Computed values

Task: estimate the DFT (r2SCAN) result for cubic double perovskite Ba2MgWO6.
Answer: highest phonon at Γ with LO-TO splitting 811 cm⁻¹

Q: What does r2SCAN+rVV10 give for chalcopyrite AgGaS2 (I-42d)?
A: The formation energy is -0.62 eV/atom.
In experiments on AgGaS2 (I-42d), the formation enthalpy is -302.8 kJ/mol (298 K, EMF).

Task: estimate the LAK result for monazite CePO4.
Answer: spin moment of Ce 0.96 μB

Q: What does revTPSS give for antifluorite K2S?
A: The lattice constant a is 7.452 Å.
As measured, it has a = 7.406 Å (anti-fluorite, 298 K).

Q: What does PBEsol with ACBN0's U's give for K2ReH9 (P-62m) (on the r2SCAN structure) (remark: with no U on a p shell)?
A: The calculated band gap is 5.07 eV.

Q: What does revPBE+D3 give for 1T-HfTe2?
A: The lattice constant a is 3.854 Å and the lattice constant c is 6.476 Å.
In experiments on HfTe2 (P-3m1), a = 3.95, c = 6.69 Å (1T).

Task: estimate the LAK result for monoclinic perovskite BiMnO3 (C2/c).
Answer: spin moment of Mn 3.41 μB
As measured, BiMnO3 (monoclinic perovskite, C2) has an ordered moment of 3.2 μB (for Mn, 20 K, neutron powder diffraction).

Task: estimate the r2SCAN+D4 result for orthorhombic CaZrO3.
Answer: bulk modulus 165 GPa
As measured, CaZrO3 (Pnma) has a bulk modulus of 154 GPa (high-pressure diffraction).

Q: What does RPBE give for Fe2(SeO3)3 (P63/m)?
A: The lattice constant a is 8.383 Å and the lattice constant c is 7.629 Å.
In the lab, it shows a = 7.872, c = 7.326 Å (293 K, diffraction).

Task: estimate the r2SCAN+D4 result for Ba2YCu3O7 (Pmmm).
Answer: isotropic shear modulus 67.0 GPa, isotropic Young's modulus 172 GPa, isotropic Poisson's ratio 0.280, elastic constant C11 244 GPa, elastic constant C12 129 GPa and elastic constant C13 70.0 GPa
Experimentally, Ba2YCu3O7 (Pmmm) has a shear modulus of 38.9 GPa (207 K, bulk YBCO with microcracks), a Young's modulus of 189 GPa (orthorhombic, 300 K, TSMG-textured, AFM force spectroscopy) and a Poisson's ratio of 0.163 (4.2% porosity).

Q: What does DFT (PBE) give for tetragonal TlInSe2 (I4/mcm)?
A: The formation energy is -0.53 eV/atom.

Q: What does DFT (r2SCAN) give for calcite-type FeCO3?
A: The elastic constant C33 is 146 GPa, the elastic constant C44 is 40.7 GPa and the elastic constant C66 is 53.9 GPa.
When it is measured, the C33 is 125 GPa (by Brillouin spectroscopy), the C44 is 41 GPa (by Brillouin spectroscopy) and the C66 is 59 GPa (give or take 3, by Brillouin spectroscopy).

Task: estimate the PBE+D3 result for InSb2Se4Br (C2/m).
Answer: calculated least direct gap 1.06 eV
In the lab, InSb2Se4Br (C2/m) shows a band gap of 1.35 eV (UV-vis diffuse reflectance).

Task: estimate the OFR2 result for rhombohedral S (R-3).
Answer: volume 23.7 Å³/atom
As measured, it has a volume of 24.10 Å³/atom (diffraction).

Q: What does vdW-DF3-opt2 give for Ni3Si (Pm-3m)?
A: The net magnetic moment is 0.00 μB/atom.

Q: What does MS2 give for cohenite (Fe3C)?
A: The formation energy is 0.15 eV/atom.
Experiment gives it a formation enthalpy of 21 kJ/mol, or 0.0544 eV/atom (298 K).

Q: What does RPBE give for IrSe2 (Pnma)?
A: The lattice constant a is 21.425 Å, the lattice constant b is 3.822 Å and the lattice constant c is 6.062 Å.
In experiments on it, a = 20.94, b = 3.74, c = 5.93 Å (diffraction, on the paper's own axes).

Q: What does LAK give for RbCaF3 (Pm-3m)?
A: The formation energy is -3.81 eV/atom.

Q: What does HLE17 give for BiTeI (P3m1) (after r2SCAN+rVV10 structural relaxation)?
A: The calculated band gap is 1.62 eV.
Experimentally, BiTeI (P3m1) has an optical gap of 0.39 eV (295 K, absorption).

Task: estimate the PBEsol-1/2 result for Cs2HgSn3S8 (P212121) (after r2SCAN+rVV10 structural relaxation).
Answer: calculated band gap 2.35 eV
Experiment gives Cs2HgSn3S8 (P212121) a band gap of 2.72 eV (orthorhombic).

Q: What does r2SCANh give for Tl3VS4 (I-43m) (on the r2SCAN+rVV10 structure)?
A: The calculated band gap is 2.70 eV.
As measured, it has an optical gap of 1.8 eV (optical transmittance edge).

Q: What does DFT (r2SCAN) give for YNiSb (F-43m)?
A: The lattice constant a is 6.330 Å.
Experiment gives it a = 6.312 Å (diffraction).

Q: What does PBE0 give for m-LaNbO4?
A: The calculated band gap is 6.21 eV.
In experiments on it, the band gap is 4.35 eV (monoclinic fergusonite, powder, UV-vis diffuse reflectance).

Task: estimate the revPBE+D3 result for famatinite-type Cu3SbSe4.
Answer: volume 21.9 Å³/atom
When it is measured, the volume is 22.59 Å³/atom (diffraction).

Task: estimate the rVV10 result for CsTa3O6(SeO3)2 (P-3m1).
Answer: lattice constant a 5.626 Å and lattice constant c 10.431 Å
As measured, it has a = 5.515, c = 10.571 Å (293 K, diffraction).

Q: What does r2SCAN0 give for CsLaP4O12 (P21)?
A: The lattice constant a is 7.240 Å, the lattice constant b is 9.299 Å, the lattice constant c is 8.856 Å and the cell angle β is 99.34 degrees.

Task: estimate the DFT (PBE) result for (NH4)6Sb4(SO4)3F12 (P3) (remark: it relaxed far from the starting structure).
Answer: formation energy -1.23 eV/atom

Task: estimate the r2SCAN+rVV10 result for CdGeP2 chalcopyrite.
Answer: static dielectric constant 13.0
Measurements on it find a static permittivity of 12.02 (chalcopyrite).

Q: What does revPBE give for Ca2N (R-3m)?
A: The isotropic shear modulus is 14.4 GPa, the isotropic Young's modulus is 37.6 GPa, the isotropic Poisson's ratio is 0.308, the elastic constant C11 is 96.1 GPa, the elastic constant C12 is 26.7 GPa and the elastic constant C13 is 4.7 GPa.

Task: estimate the LAK result for zinc-blende ZnS.
Answer: longitudinal speed of sound 5.54 km/s, transverse speed of sound 2.95 km/s and Debye temperature 356 K
When it is measured, the longitudinal speed of sound is 5.31 km/s (sphalerite, mean value for mineral), the transverse speed of sound is 2.78 km/s (from the shear modulus and density) and the Debye temperature is 339 K (zincblende, calorimetric, low-temperature limit).

Task: estimate the revTPSS result for V2AlC MAX phase (P63/mmc).
Answer: lattice constant a 2.882 Å and lattice constant c 13.078 Å
Experimentally, it has a = 2.914, c = 13.19 Å (211 MAX phase).

Q: What does DFT (r2SCAN) give for CaZn2N2 (P-3m1)?
A: The cohesive energy is 3.47 eV per atom.